DFT results

Calculations on hcp copper ((11-20)-plane biaxial strain: +1%) with GFN1-xTB (tight binding) yield a softest optical mode frequency at q = 0 (negative if unstable) of 58.12 cm-1.
Calculations on Ti₄MoN₅ (space group R-3m, no. 166) ((0001)-plane biaxial strain: +2%) with DFT-PBE yield a lattice strain perpendicular to the (0001) planes of -1.602 %.
With DFT-r2SCAN, we obtain for L10 TiGa (space group P4/mmm) (+1.2% biaxial strain in the (001) plane) an electronic DOS in a window of about ±0.2 eV centered on the Fermi energy of 0.644 states/eV per atom, a Fermi velocity averaged over the Fermi surface of 4.635 10⁵ m/s, a strain energy per atom of 2.324 meV/atom and a mean biaxial stress (tension positive) of 2.262 GPa.
With DFT-PBEsol, we obtain for Co₂ZrV₂ (space group I4/mmm, no. 139) a C11 of 215.1 GPa, a C12 of 141.5 GPa, a C13 of 154.8 GPa, a C33 of 238.4 GPa, a C44 of 51.25 GPa and a Voigt-Reuss-Hill Poisson ratio ν_VRH of 0.381.
With DFT (LDA), we obtain for AlCu (space group P-6m2) (+2% uniaxial strain along [1-100], other dimensions held) an electronic DOS in a window of about ±0.2 eV centered on the Fermi energy of 0.234 states/eV per atom, a Fermi velocity averaged over the Fermi surface of 8.306 10⁵ m/s, a strain energy per atom of 2.897 meV/atom and a σ (uniaxial, tension positive) of 3.658 GPa.
With DFT (LDA), we obtain for Ni₄AgCuSn₂ (space group R-3m, no. 166) ((0001)-plane biaxial strain: -1.6%) an electronic DOS in a window of about ±0.2 eV centered on the Fermi energy of 0.551 states/eV per atom.
With DFT-PBE, we obtain for WHfO4 (space group Cmmm) an electronic DOS in a window of about ±0.2 eV centered on the Fermi energy of 0.704 states/eV per atom.
Calculations on K₄NaMnO₄ (space group Pmmn, no. 59) with PBE+U yield a maximum local spin moment of 3.810 μ_B.
With PBE+D3(BJ), we obtain for Sn4S3Se5 (space group Cm) (Cm order with 33% unlike pairs) a ΔHf of -0.4 eV/atom.
Calculations on TaSiC₂ (space group P6₃mc, no. 186) ((0001)-plane biaxial strain: +2.25%) with DFT-PBE yield an electronic DOS in a window of about ±0.2 eV centered on the Fermi energy of 0.351 states/eV per atom, a strain energy per atom of 16.07 meV/atom and a mean biaxial stress (tension positive) of 8.881 GPa.
Calculations on Ag2CoSn (space group Pm) with MACE-MPA-0 (machine-learned potential) (remark: without LO-TO splitting) yield a highest-frequency Γ mode without LO–TO splitting of 177 cm-1.
With MACE-MPA-0 (machine-learned potential), we obtain for Ti4AlC2As (space group P-6m2) (+3% uniaxial strain along [1-100]) a volume of 14 Å3/atom.
With GW (G0W0 from LDA), we obtain for LiNaO (space group P4/nmm) (-2.4% biaxial strain in the (001) plane) a calculated minimum direct energy gap of 6.167 eV.
With DFT-PBE, we obtain for InGa₂AlO₆ (space group R3, no. 146) ((0001)-plane biaxial strain: +2%) a lattice strain perpendicular to the (0001) planes of -1.348 %.
Calculations on ZrO₂ (zirconia) (space group P4₂/nmc, no. 137) with rev-vdW-DF2 yield a volume of 11 Å3/atom. Experimentally, it has a volume of 11.13 Å³/atom (diffraction).
With r²SCAN+D3(BJ), we obtain for BrF₃ (bromine trifluoride) (space group Cmc2₁, no. 36) ((001)-plane biaxial strain: +1%) a directional harmonic mean hole mass ⟨1/mh*⟩⁻¹ of 2.121 m_e.